GaInAsSb (space group R3m), under biaxial strain of -1.5% in the (0001) plane by LDA → lattice parameter along the a axis 4.204 Å, lattice constant c 21.37 Å, ρ_calc 5.806 g/cc, mean nearest-neighbour (NN) spacing 2.569 Å, d_min(As–first shell) 2.528 Å, distance from arsenic to the furthest atom in its first coordination sphere 2.602 Å
β-molybdenum disilicide, under biaxial strain of +1% in the (0001) plane by GGA-PBE → lattice parameter along the a axis 4.664 Å, lattice constant c 6.575 Å, ρ_calc 6.119 g/cc, mean nearest-neighbour (NN) spacing 2.566 Å, d_min(Si–first shell) 2.561 Å, distance from silicon to the furthest atom in its first coordination sphere 2.715 Å [expt.: unstrained MoSi2 (C40, P6222): a = 4.613 Å; unstrained MoSi2 (β, CrSi2 type, P6222): density = 6.32 g/cm³]
Sr2Ga3Al5 (space group P2), -2.4% uniaxial strain along [001] by GGA-PBEsol → lattice parameter along the a axis 6.200 Å, lattice constant b 6.277 Å, lattice constant c 6.155 Å, ρ_calc 4.080 g/cc, mean nearest-neighbour (NN) spacing 2.723 Å, d_min(Ga–first shell) 2.495 Å
Nb2HfN3 (space group I4/mmm) by r²SCAN → lattice parameter along the a axis 3.138 Å, lattice constant c 13.58 Å, ρ_calc 10.09 g/cc, mean nearest-neighbour (NN) spacing 2.182 Å, d_min(N–first shell) 2.160 Å, distance from nitrogen to the furthest atom in its first coordination sphere 2.431 Å
AgCoGe2 (space group Pmn2_1), under an applied pressure of 1.5 GPa by GGA-PBEsol → lattice parameter along the a axis 3.365 Å, lattice constant b 5.779 Å, lattice constant c 6.164 Å, ρ_calc 8.647 g/cc, mean nearest-neighbour (NN) spacing 2.401 Å, d_min(Ag–first shell) 2.445 Å
scheelite-type calcium molybdate (space group I4_1/a) by GGA-PBE → lattice parameter along the a axis 5.289 Å, lattice constant c 11.57 Å, ρ_calc 4.103 g/cc, mean nearest-neighbour (NN) spacing 1.903 Å [expt.: a = 5.222, c = 11.425 Å (diffraction), density = 4.255 g/cm³ (single crystal, 298 K)]
NiSrBaAsO6 (space group I-4m2) by GGA-PBEsol → lattice parameter along the a axis 5.471 Å, lattice constant c 7.735 Å, ρ_calc 6.521 g/cc, mean nearest-neighbour (NN) spacing 2.069 Å
SnHfLaKO6 (space group P4mm), under biaxial strain of +2.4% in the (001) plane by GGA-PBEsol → lattice parameter along the a axis 4.162 Å, lattice constant c 8.062 Å, ρ_calc 6.793 g/cc, mean nearest-neighbour (NN) spacing 2.208 Å, d_min(O–first shell) 2.001 Å, distance from oxygen to the furthest atom in its first coordination sphere 2.103 Å
zinc silicon nitride (ZnSiN2) (space group P3m1), under biaxial strain of +1.5% in the (0001) plane by GGA-PBEsol → lattice parameter along the a axis 3.089 Å, lattice constant c 5.175 Å, ρ_calc 4.716 g/cc, mean nearest-neighbour (NN) spacing 1.791 Å, d_min(Zn–first shell) 1.948 Å, distance from zinc to the furthest atom in its first coordination sphere 2.090 Å
Al8Fe4Sm (space group I4/mmm) by GGA-PBE → lattice parameter along the a axis 8.747 Å, lattice constant c 5.031 Å
BaAu5 (space group P6/mmm) by GGA-PBEsol → lattice parameter along the a axis 5.712 Å, lattice constant c 4.532 Å, ρ_calc 14.55 g/cc, mean nearest-neighbour (NN) spacing 2.885 Å [expt.: a = 5.69, c = 4.54 Å (CaZn5 type)]
V3O7F (space group Cmmm) by PBE+U → lattice parameter along the a axis 6.259 Å, lattice constant b 10.20 Å, lattice constant c 3.648 Å
LiK3O2 (space group Pn-3m), under an applied pressure of 16 GPa by r²SCAN → lattice parameter along the a axis 5.647 Å, ρ_calc 2.881 g/cc, mean nearest-neighbour (NN) spacing 2.445 Å, d_min(Li–first shell) 2.445 Å, distance from lithium to the furthest atom in its first coordination sphere 2.445 Å, change in cell volume -21.86 %
Co3Ti3Ge2Si (space group P-62m) by GGA-PBEsol → lattice parameter along the a axis 6.078 Å, lattice constant c 3.657 Å, ρ_calc 7.007 g/cc, mean nearest-neighbour (NN) spacing 2.420 Å
Ni3Pd3FeMn (space group Pmmm) by GGA-PBEsol → lattice parameter along the a axis 3.659 Å, lattice constant b 3.695 Å, lattice constant c 7.416 Å, ρ_calc 10.04 g/cc, mean nearest-neighbour (NN) spacing 2.544 Å, d_min(Pd–first shell) 2.538 Å
ScYSi2O7 (space group C2/m) by GGA-PBE → lattice parameter along the a axis 10.44 Å, lattice constant b 8.765 Å, lattice constant c 6.756 Å, ρ_calc 3.648 g/cc, mean nearest-neighbour (NN) spacing 1.740 Å, ∠(a, c) of the conventional cell 117.2 °